Formula	Symmetry	System	Theory	Computed band gap [eV]	measured
ordered GaP0.5As0.5	P-4m2	+0.75% shear, axes [110] and [001]	PBE0@PBE	2.27	unstrained GaP0.5As0.5 (alloy, F-43m): band gap 2.0 eV (300 K)
ordered Mg0.75Zn0.25F2	Cmmm	-	HSE06@PBE	8.14	-
Ni4AgCuSn2	P4/mmm	+0.5% [100] uniaxial strain	DFT (PBE)	0.00	-
ZrSe2	Fm-3m	-	HSEsol	0.00	ZrSe2 (1T, P-3m1): band gap 1.1 eV